crystal & space group & case & functional & remark & computed min. direct gap [eV] & experimental value \\
\hline
GaTeCl & Pnnm, orthorhombic & freestanding sheet, 3-layer slab & HSE06+D3(BJ)-ATM & - & 3.259 & - \\
LiInO2 & I41/amd & - & rVV10 & - & 2.517 & - \\
Ge2SSe & P2_1/m, monoclinic & freestanding sheet, 2-layer slab & DFT (r2SCAN) & - & 1.591 & bulk Ge2SSe (alloy, Pnma): smallest direct gap = 1.38 eV (polarised absorption and photoreflectance) \\
Zr2SnPtS8 & C2/m, monoclinic & freestanding sheet, thickness 1 layer & hybrid DFT (HSE06) & - & 1.752 & - \\
Ga4AlAs5 & Cm, monoclinic & (11-20) surface, 4.0 Å thick & HSE06@PBE & - & 2.505 & Al0.2Ga0.8As (alloy, F-43m): band gap = 1.7 eV (film, host layers of quantum well solar cell) \\
InGaSeTe & P3m1, trigonal & freestanding sheet, 3-layer slab & HSE06@PBE & - & 0.887 & - \\
Ga2AlSb3 & P3m1, trigonal & (11-20) surface, 6.6 Å thick & DFT (PBE) & doubtful: the gap is so narrow that the bands may be crossed or inverted & 0.487 & - \\
hafnium titanate & P2/c, monoclinic & - & PBEsol0 & - & 5.568 & - \\
Sn2Sb2Se5 & Cm, monoclinic & (010) surface, 5.9 Å thick & DFT (PBE) & - & 1.170 & - \\
germanium(II) sulfide & R3m, rhombohedral & (11-20) surface, 7.5 Å thick & DFT (PBE) & doubtful: the cells may differ in a second way, such as a distortion that only some of them made, so their differences needn't come from the stated change & 1.330 & bulk GeS (Pnma): smallest direct gap = 1.59 eV (single crystal, 295 K, photoreflectance) \\
barium tellurite & P2_1/m, monoclinic & (001) surface, 20.3 Å thick & HSE06@PBE & - & 3.885 & bulk BaTeO3 (P21/m): smallest direct gap = 3.8 eV (powder, diffuse reflectance) \\
lithium hexafluorohafnate & P-31m, trigonal & (11-20) surface, 7.5 Å thick & HSE06@PBE & - & 6.787 & - \\
InGaPSb & R3m & (11-20) surface, 8.5 Å film & DFT-LDA & - & 0.988 & - \\
pyrite-type CdS2 & - & (001) surface, 15.7 Å thick & DFT (PBEsol) & - & 1.366 & - \\
vacancy-ordered double perovskite rubidium hexabromostannate(IV) & - & (111) surface, 6.1 Å thick & PBE0@PBE & - & 3.614 & - \\
SnHfS3 & Pnma, orthorhombic & (010) surface, 5.5 Å thick & hybrid DFT (HSE06) & - & 2.452 & - \\